Calculated properties

ScGeO3 in P-31m / HSE / calculated minimum direct energy gap 5.16 eV / bandgap calculated with spin–orbit coupling (SOC) 4.32 eV
monoclinic tungsten trioxide (WO3) in P2_1/c, #14 / HSE / calculated minimum direct energy gap 3.11 eV / bandgap calculated with spin–orbit coupling (SOC) 3.09 eV; vs experimental value: WO3 (monoclinic, P21/c): band gap 2.8 eV; WO3 (phase not stated): band gap 2.6 eV (direct)
tetragonal CaMgGa4Te8 in P-4, #81 / HSE / calculated minimum direct energy gap 2.31 eV / bandgap calculated with spin–orbit coupling (SOC) 2.03 eV
orthorhombic magnesium metastannate (MgSnO3) in Ibca, #73 / HSE / calculated minimum direct energy gap 4.01 eV / bandgap calculated with spin–orbit coupling (SOC) 3.96 eV / crystallographic density Dx 5.54 g/cm^3 / energy relative to the most stable decomposition products 12 meV per atom; vs experimental value: MgSnO3 (phase not stated): optical gap 3.38 eV (film, direct allowed, spray-deposited from 1:1 Mg:Sn solution, annealed at 500 C, Tauc plot)
orthorhombic La3InS6 in P2_12_12, #18 / HSE / calculated minimum direct energy gap 1.83 eV / bandgap calculated with spin–orbit coupling (SOC) 1.80 eV
orthorhombic Ag2ZnCl4 in Pnma, #62 / HSE / calculated minimum direct energy gap 3.49 eV
hexagonal zinc oxide (ZnO) in P6cc, #184 / HSE / calculated minimum direct energy gap 2.74 eV / crystallographic density Dx 4.59 g/cm^3 / energy relative to the most stable decomposition products 100 meV per atom; vs experimental value: ZnO (wurtzite, P63mc): band gap 3.2 eV; ZnO (zincite, P63mc): density 5.68 g/cm³ (specific gravity)
orthorhombic La3Bi5O8I4Br4 in Cmm2, #35 / HSE / calculated minimum direct energy gap 3.12 eV
monoclinic Nd2MgGeO6 in P2_1/c, #14 / HSE (remark: 4f levels left out) / calculated minimum direct energy gap 6.69 eV
MgSb2O6 in P42/mnm / HSE / calculated minimum direct energy gap 3.20 eV / bandgap calculated with spin–orbit coupling (SOC) 3.21 eV; vs experimental value: band gap 4.05 eV (powder, UV-vis diffuse reflectance)
Cs2AgTaTe4 in Fddd / HSE / calculated minimum direct energy gap 2.34 eV / bandgap calculated with spin–orbit coupling (SOC) 2.09 eV
orthorhombic MgGeN2 in Pna21 / HSE / calculated minimum direct energy gap 4.18 eV; vs experimental value: MgGeN2 (Pna21): band gap 4.28 eV (film, optical transmittance)
AgCuSiSe3 in Cc / HSE / calculated minimum direct energy gap 1.38 eV / bandgap calculated with spin–orbit coupling (SOC) 1.35 eV / crystallographic density Dx 5.28 g/cm^3 / energy relative to the most stable decomposition products 20 meV per atom
orthorhombic indium arsenate (InAsO4) in Pbcn, #60 / HSE / calculated minimum direct energy gap 3.55 eV / bandgap calculated with spin–orbit coupling (SOC) 3.53 eV
orthorhombic Zn2BeS3 in Cmc2_1, #36 / HSE / calculated minimum direct energy gap 4.22 eV / crystallographic density Dx 3.65 g/cm^3 / energy relative to the most stable decomposition products 15 meV per atom
cubic Cu4Hf3S8 in P4_332, #212 / HSE / calculated minimum direct energy gap 0.55 eV
monoclinic RbKBa4O5 in P2/m, #10 / HSE / calculated minimum direct energy gap 2.62 eV / bandgap calculated with spin–orbit coupling (SOC) 2.58 eV
rhombohedral Sc3RhO6 in R-3, #148 / HSE / calculated minimum direct energy gap 3.85 eV / bandgap calculated with spin–orbit coupling (SOC) 3.84 eV
orthorhombic LaAl2N3 in Cmc2_1, #36 / HSE / calculated minimum direct energy gap 3.00 eV / bandgap calculated with spin–orbit coupling (SOC) 2.77 eV / crystallographic density Dx 4.96 g/cm^3 / energy relative to the most stable decomposition products 44 meV per atom
tetragonal NaTh2O2Te2Cl in I4/mmm, #139 / HSE / calculated minimum direct energy gap 1.54 eV / bandgap calculated with spin–orbit coupling (SOC) 1.19 eV
MgB2C2 in Pbcn / HSE / calculated minimum direct energy gap 1.80 eV
trigonal Rb2NiTeO6 in P-3m1, #164 / B3LYP / calculated minimum direct energy gap 3.64 eV / crystallographic density Dx 4.28 g/cm^3 / energy relative to the most stable decomposition products 93 meV per atom
monoclinic Cs8PbSn3Te12 in C2, #5 / HSE06+D3 / calculated minimum direct energy gap 1.28 eV / crystallographic density Dx 5.45 g/cm^3 / energy relative to the most stable decomposition products 40 meV per atom
monoclinic Ag2CdGeS4 in Pc, #7 / HSEsol / calculated minimum direct energy gap 1.97 eV / bandgap calculated with spin–orbit coupling (SOC) 1.96 eV / crystallographic density Dx 4.91 g/cm^3 / energy relative to the most stable decomposition products -15 meV per atom; vs experimental value: Ag2CdGeS4 (orthorhombic): band gap 2.32 eV, density 4.827 g/cm³ (calculated from X-ray cell); Ag2CdGeS4 (orthorhombic, Pna2_1, Pna21): band gap 2.32 eV